| formula | symmetry | system | method | theoretical energy band gap [eV] | measured |
|---|---|---|---|---|---|
| Hg₂SSe | No. 141 | at p = 2 GPa | N12-SX | 0.00 | - |
| Se₂Te | No. 12 | uniaxial strain ε = -1% along [001] | r²SCAN+D4 | 0.49 | - |
| NiAu2In | P4/mmm | on the lattice of PdAu2In | HSEsol | 0.00 | - |
| ZrSe2 | R-3m | - | DD-RSH-CAM | 0.90 | ZrSe2 (P-3m1): band gap 1.12 eV (single crystal, optical absorption) |
| NbRhPtPd | I-4m2 | on the lattice of NbRhPtCu | WC | 0.00 | - |
| Ruddlesden-Popper Ba₂O₄Zr | No. 139 | biaxial ε∥ = -1.5%, (001) plane | GW (G₀W₀@r²SCAN) | 4.79 | - |
| Au₄CuSi | No. 65 | - | r²SCAN | 0.00 | - |
| SnTi₃ | No. 59 | with the lattice vectors of Ti₃Al | HSE | 0.00 | - |